Simulation summary

| compound | symmetry | theory | computed band gap Eg [eV] | measured |
|---|---|---|---|---|
| LiTiPtGa | I-4m2 | HSE06 | 0.00 | - |
| CaTi2O5 | Cmcm | an optimally tuned hybrid | 4.43 | - |
| TaReP2 | P-6m2 | r2SCAN | 0.00 | - |
| Ir2Pt3P10 | P21/c | HSEsol | 1.30 | - |
| K3TeSeSCl | Pm | r²SCAN+rVV10 | 1.10 | - |
| Bi2TeSe2 | P-3m1 | HSE06 | 1.42 | Bi2TeSe2 (alloy, R-3m): band gap = 0.25 eV (ARPES at 10-80 K) |
| Si7As5 | P2/m | HSE06 | 1.75 | - |
| Sr2CaP2 | Cmc21 | HSE06 | 2.11 | - |